DFT results

vdW-DF-C09 run on LaLuO3 [P3m1], -1.6% biaxial strain in the (11-20) plane finished: hole mass (harmonic mean over directions) = 1.072 m_e
DFT-PBEsol run on NiGaGe2O6 [R3], on the lattice of NiGaPb2O6 finished: density of states within about 0.2 eV of the Fermi level = 0.329 states/eV per atom, spin polarisation near the Fermi level = -53.92 %, largest spin moment on one atom = 1.449 μB
DFT (r2SCAN) run on MoPt₃ [Pm3̄m], -0.75% biaxial strain in the (001) plane finished: volume = 15.4 Å³ per atom
DFT (r2SCAN) run on CrSnS₂ [R3̄m], spins parallel finished: density of states within about 0.4 eV of the Fermi level = 0.325 states/eV per atom, spin polarisation near the Fermi level = 57.26 %, largest spin moment on one atom = 2.712 μB
RS-DDH run on wurtzite InP [P6₃mc] finished: calculated smallest direct gap = 1.216 eV; vs measured: InP (P63mc): band gap = 1.42 eV (nanostructure, 300 K, photoluminescence)
hybrid DFT (HSE06) run on Sr2Al2O5 [Immm] finished: volume = 19.9 Å³ per atom
DFT (r2SCAN) run on CrNi5C2N2 [Cm], at 6 GPa finished: lattice constant a = 9.479 Å, lattice constant b = 2.694 Å, lattice constant c = 6.682 Å, density = 7.760 g/cm³, mean distance to the nearest neighbour = 1.926 Å, shortest distance from N to its first shell of neighbours = 1.892 Å
SCAN0 run on NaInO₂ [I4̄2d] finished: calculated smallest direct gap = 3.807 eV; vs measured: NaInO2 (rhombohedral delafossite, R-3m): band gap = 3.9 eV (powder, diffuse reflectance spectroscopy)